| crystal | symmetry | case | theory | remark | result | experiment |
|---|---|---|---|---|---|---|
| hcp Hf | P63/mmc | +2% uniaxial strain along [11-20], other dimensions held | PBE | - | D(E) averaged from about 0.2 eV below to about 0.2 eV above E_F 0.800 states/eV per atom; Fermi velocity averaged over the Fermi surface 3.994 10⁵ m/s; energy difference ΔE with respect to the unstrained lattice 4.681 meV atom⁻¹; tension-positive uniaxial stress 3.391 GPa | - |
| Ba2Sn2O5Te | I422 | at 2 GPa | r²SCAN+rVV10 | - | D(E) averaged from about 0.2 eV below to about 0.2 eV above E_F 0.133 states/eV per atom | - |
| MnCoPtNi | Pmm2 | +1% biaxial strain in the (100) plane | PBE | - | D(E) averaged from about 0.2 eV below to about 0.2 eV above E_F 0.913 states/eV per atom; Fermi velocity averaged over the Fermi surface 2.705 10⁵ m/s; spin polarisation in the vicinity of the Fermi level -26.44 %; maximum local spin moment 3.200 μ_B | - |
| BaCoS2 | P4/nmm | - | PBE | - | D(E) averaged from about 0.2 eV below to about 0.2 eV above E_F 0.685 states/eV per atom; spin polarisation in the vicinity of the Fermi level -9.14 %; maximum local spin moment 0.158 μ_B | ordered moment = 3 μB (for Co, roughly, by neutron diffraction, on a powder) |
| MgPb | Pmma | +3% biaxial strain in the (001) plane, other dimensions held | r2SCAN | doubtful | D(E) averaged from about 0.2 eV below to about 0.2 eV above E_F 0.397 states/eV per atom; energy difference ΔE with respect to the unstrained lattice 13.54 meV atom⁻¹ | - |
| WGeSi | I4mm | +0.75% biaxial strain in the (100) plane | PBE | - | D(E) averaged from about 0.2 eV below to about 0.2 eV above E_F 0.179 states/eV per atom; Fermi velocity averaged over the Fermi surface 4.781 10⁵ m/s | - |
| ZnCuSi2 | Pmn21 | on the lattice of CoCuSi2 | rSCAN | - | D(E) averaged from about 0.2 eV below to about 0.2 eV above E_F 0.309 states/eV per atom | - |
| ordered Zr0.75Ti0.25N | P4/mmm | +1.5% biaxial strain in the (001) plane, other dimensions held | LAK | - | D(E) averaged from about 0.2 eV below to about 0.2 eV above E_F 0.382 states/eV per atom | - |
| Al3AgSn | Cm | - | rSCAN | - | D(E) averaged from about 0.2 eV below to about 0.2 eV above E_F 0.363 states/eV per atom | - |
| Cu2NF | P-4m2 | - | PBEsol+D3 | - | D(E) averaged from about 0.2 eV below to about 0.2 eV above E_F 0.334 states/eV per atom; Fermi velocity averaged over the Fermi surface 3.463 10⁵ m/s | - |
| RbGaCuAs2 | P-4m2 | at 4 GPa | PBE | doubtful | D(E) averaged from about 0.2 eV below to about 0.2 eV above E_F 0.206 states/eV per atom | - |
| MnP-type PdGe | Pnma | - | LDA | - | D(E) averaged from about 0.2 eV below to about 0.2 eV above E_F 0.273 states/eV per atom | - |
| LiLu2ZnIn2 | P-6m2 | - | r²SCAN+D3(BJ) | - | D(E) averaged from about 0.2 eV below to about 0.2 eV above E_F 0.702 states/eV per atom | - |
| LiTiO2 | R3m | - | LDA | - | D(E) averaged from about 0.2 eV below to about 0.2 eV above E_F 0.394 states/eV per atom; Fermi velocity averaged over the Fermi surface 3.868 10⁵ m/s | - |
| Ta2TiW2C5 | C2/m | - | PBEsol | - | D(E) averaged from about 0.2 eV below to about 0.2 eV above E_F 0.342 states/eV per atom | - |
| ordered NbAs0.5P0.5 | Imm2 | +1% biaxial strain in the (001) plane | RPBE | doubtful | D(E) averaged from about 0.2 eV below to about 0.2 eV above E_F 0.198 states/eV per atom | - |
| Fe6AgNi | P-6m2 | - | vdW-DF-C09 | - | D(E) averaged from about 0.2 eV below to about 0.2 eV above E_F 1.497 states/eV per atom; spin polarisation in the vicinity of the Fermi level 19.91 %; maximum local spin moment 1.740 μ_B | - |
| GeInSbSe4 | R3m | - | r2SCAN | - | D(E) averaged from about 0.2 eV below to about 0.2 eV above E_F 0.326 states/eV per atom | - |
| PtMoTe4 | P-6m2 | - | PBEsol | - | D(E) averaged from about 0.2 eV below to about 0.2 eV above E_F 0.442 states/eV per atom | - |
| TiNiGe2 | Pmn21 | - | LDA | - | D(E) averaged from about 0.2 eV below to about 0.2 eV above E_F 0.414 states/eV per atom | - |
| VWS3Se | P3m1 | on the lattice of NbWS3Se | rev-vdW-DF2 | - | D(E) averaged from about 0.2 eV below to about 0.2 eV above E_F 0.359 states/eV per atom; spin polarisation in the vicinity of the Fermi level -52.05 %; maximum local spin moment 0.718 μ_B | - |
| cobalt monoboride (CoB) | P63/mmc | - | PBEsol | - | D(E) averaged from about 0.2 eV below to about 0.2 eV above E_F 0.195 states/eV per atom; Fermi velocity averaged over the Fermi surface 5.310 10⁵ m/s | - |
| Fe2Ni5 | C2/m | +4.5% biaxial strain in the (001) plane | PBEsol | - | D(E) averaged from about 0.2 eV below to about 0.2 eV above E_F 1.124 states/eV per atom; spin polarisation in the vicinity of the Fermi level -69.51 %; maximum local spin moment 2.719 μ_B; energy difference ΔE with respect to the unstrained lattice 33.87 meV atom⁻¹; average of the two in-plane principal stresses (tension taken as positive) 10.00 GPa | - |
| barium ferroniobate (Ba2FeNbO6) | P4/mmm | - | PBEsol | not the ground state | D(E) averaged from about 0.2 eV below to about 0.2 eV above E_F 0.244 states/eV per atom; spin polarisation in the vicinity of the Fermi level -42.33 %; maximum local spin moment 3.292 μ_B | - |
| Mo2CB | R-3m | - | r2SCAN | - | D(E) averaged from about 0.2 eV below to about 0.2 eV above E_F 0.362 states/eV per atom; Fermi velocity averaged over the Fermi surface 4.209 10⁵ m/s | - |
| elemental selenium (Se) | Pbam | - | LDA+SOC | - | D(E) averaged from about 0.2 eV below to about 0.2 eV above E_F 0.471 states/eV per atom | - |
| WPtSe2Te2 | P2/m | - | rev-vdW-DF2 | doubtful: the average over energy may be far from the value at the Fermi level itself, and can even change the other way | D(E) averaged from about 0.2 eV below to about 0.2 eV above E_F 0.601 states/eV per atom | - |
| WTiSi2 | Pmc21 | -0.75% uniaxial strain along [010] | r2SCAN | - | D(E) averaged from about 0.2 eV below to about 0.2 eV above E_F 0.659 states/eV per atom; energy difference ΔE with respect to the unstrained lattice 1.012 meV atom⁻¹; tension-positive uniaxial stress -2.833 GPa | - |
| fcc cobalt metal | - | - | PW91 | - | D(E) averaged from about 0.2 eV below to about 0.2 eV above E_F 1.189 states/eV per atom; Fermi velocity averaged over the Fermi surface 3.694 10⁵ m/s; spin polarisation in the vicinity of the Fermi level -73.74 %; maximum local spin moment 1.716 μ_B | Co (cubic close-packed (fcc), nanocrystalline, Fm-3m): ordered moment = 1.8 μB (film, 21.6 nm, for Co, 300 K, SQUID magnetometry) |
| Ti2PdPtSi4 | Pm | - | WC | doubtful | D(E) averaged from about 0.2 eV below to about 0.2 eV above E_F 0.307 states/eV per atom | - |
| CoNiGeSi | Pmc21 | - | r2SCAN | - | D(E) averaged from about 0.2 eV below to about 0.2 eV above E_F 0.292 states/eV per atom | - |
| HfSeTe | - | isolated sheet, on the lattice of MoSeTe | PBE | - | D(E) averaged from about 0.2 eV below to about 0.2 eV above E_F 0.398 states/eV per atom | - |